SnCoVO4 in Imma by PBE+U -> magnetic moment per atom 0.01 μB/atom
PtS$_{2}$Se$_{2}$Sn in P3m1, applied [11$\bar{2}$0]–[0001] shear of +1.12% by PBE+D3(BJ) -> mean NN distance 2.543 angstrom, shortest S–X distance (X in the first shell) 2.436 angstrom, longest center-to-vertex distance in the S coordination polyhedron 2.612 angstrom
cubic PbTiO3 in Pm-3m by BLYP -> theoretical smallest valence-to-conduction band gap at the same k-point 1.768 eV
Bi$_{2}$RuFeO$_{6}$ (bismuth ruthenium iron oxide) in R3 by PET-OMat-S (machine-learned potential) -> volume 13.2 Å^3/atom
IrNi$_{3}$Si$_{4}$ (iridium nickel silicide) in Pm by r²SCAN+rVV10 -> volume 12.5 Å^3/atom
ordered W$_{0.5}$Mo$_{0.5}$S$_{0.75}$Se$_{1.25}$ in Cm by optB88-vdW (remark: doubtful) -> m$_{e}$* 0.61 m0
ordered Ba$_{0.5}$Sr$_{0.5}$TiO$_{3}$ in Fm$\bar{3}$m, -1.5% [111] uniaxial strain by GGA-PBEsol -> lowest zone-centre optic mode frequency (negative when imaginary) -118.6 cm^-1
Al5P4As in I-4, -3% biaxial strain in the (001) plane, other dimensions held by HSE06@PBE -> theoretical E$_{g}$ 2.02 eV
Zn4SSeTe2 in Pm by PBE+D3(BJ) -> m$_{e}$* 0.10 m0
InScZnO$_{4}$ (indium scandium zinc oxide) in R3m by LDA -> lowest zone-centre optic mode frequency (negative when imaginary) 81.13 cm^-1
La$_{3}$FeAl$_{2}$O$_{9}$ (lanthanum iron aluminum oxide) in P4/mmm, pressurized to 8 GPa by LDA (remark: doubtful: the k-mesh, or the interpolation on it, may be too coarse) -> maximum atom-resolved spin moment 2.279 Bohr magnetons
As$_{4}$Cl$_{4}$P$_{2}$Pb$_{3}$ in P3m1, pressurized to 2 GPa by LDA (remark: doubtful) -> N(E) within ~0.4 eV of E$_{F}$ 0.189 states/eV per atom
PtGaAl intermetallic in R$\bar{3}$m by PET-OMat-S (machine-learned potential) (remark: without LO-TO splitting) -> top zone-centre optical mode 272 cm^-1
WTe2, sheet, +1% uniaxial strain in its plane, at right angles to a shortest lattice vector by GGA-PBE -> vacuum work function 4.28 eV
MgZn$_{2}$S$_{3}$ (magnesium zinc sulfide) in Imm2 by LDA -> density ρ 3.525 g cm⁻³, mean NN distance 2.317 angstrom, a-axis length 3.811 angstrom, b-axis lattice constant 11.47 angstrom, lattice parameter c 5.417 angstrom, average S-site bond length (4 nearest neighbors) 2.341 angstrom
Al3P2As in P3m1, -3.6% biaxial strain in the (0001) plane by PET-OMAD-S (machine-learned potential) -> strain energy E$_{s}$ 30.36 meV per atom, average in-plane stress (σ$_{xx}$ + σ$_{yy}$)/2 (tensile > 0) -6.624 GPa
Sc$_{2}$Ni$_{2}$Sn intermetallic in P4/mbm by LAK -> N(E) within ~0.2 eV of E$_{F}$ 0.636 states/eV per atom
A15 Ta3Au in Pm-3n, -0.75% biaxial strain in the (001) plane by EAM (force field) -> strain energy E$_{s}$ 2.075 meV per atom, average in-plane stress (σ$_{xx}$ + σ$_{yy}$)/2 (tensile > 0) -2.356 GPa
Ba2ZrTiO6 in Fm-3m, +1% biaxial strain in the (001) plane by GGA-PBEsol -> strain energy E$_{s}$ 2.932 meV per atom, average in-plane stress (σ$_{xx}$ + σ$_{yy}$)/2 (tensile > 0) 3.386 GPa
Cu$_{2}$Co$_{3}$Ni$_{3}$ intermetallic in P$\bar{4}$m2 by MS2 (remark: doubtful: it includes the strain energy of another functional's geometry) -> ΔE$_{f}$ 0.03 eV per atom
Li4CaMgSi2 in R3m, +2% biaxial strain in the (0001) plane by GGA-PBEsol -> perpendicular strain ε$_{⊥}$ along the (0001) normal -6.743 %
Sr$_{2}$RuNbO$_{6}$ (strontium ruthenium niobium oxide) in P4/mcc by GGA-PBE -> maximum atom-resolved spin moment 0.464 Bohr magnetons
W$_{2}$MoSi$_{6}$ (tungsten molybdenum silicide) in C222, under uniaxial strain of -1.5% in the [001] direction, other dimensions fixed by HSE (remark: doubtful: it includes the strain energy of another functional's geometry) -> strain energy E$_{s}$ 0.703 meV per atom
NaYbSe2 in R-3m by GGA-PBE -> volume 25.2 Å^3/atom; vs measured: volume = 24.67 Å³/atom (298 K, diffraction)